Computed values

When Eu3 In2 P4 (Pnnm) is measured, the band gap is 0.45 eV (orthorhombic, 298 K). PBE0 gives Eu3 In2 P4 in Pnnm a calculated band-gap energy of 1.13 eV.
DFT-HSE06 gives F6 K3 Y1 in P2_1/c a calculated band-gap energy of 8.60 eV.
Experimentally, NaI (Fm-3m) has a band gap of 5.9 eV (rock salt, mostly low-temperature values). r2SCAN0 predicts that NaI in Fm-3m has a calculated band-gap energy of 5.83 eV.
Experimentally, As2 K3 S8 Sm1 (C2/c) has a band gap of 2.2 eV (UV/vis/NIR spectroscopy). HSE06+D3 gives As2 K3 S8 Sm1 in C2/c (remark: 4f levels left out) a calculated band-gap energy of 2.77 eV.
As measured, HoN (Fm-3m) has a smallest direct gap of 1.48 eV (film, optical spectroscopy). HISS predicts that rock-salt HoN (geometry optimized with r2SCAN) (remark: 4f levels left out) has a calculated band-gap energy of 1.40 eV.
B3LYP gives double perovskite Ca2InNbO6 a calculated band-gap energy of 5.26 eV.
As measured, ThOSe (P4/nmm) has a band gap of 1.65 eV (single crystal, single-crystal optical absorption). DD-RSH-CAM with spin-orbit coupling predicts that ThOSe in P4/nmm (on the r2SCAN structure) has a calculated band-gap energy of 1.53 eV.
DFT-HSE06 gives B1 In2 O12 P3 in P6_3/m (geometry optimized with r2SCAN) a calculated band-gap energy of 6.06 eV.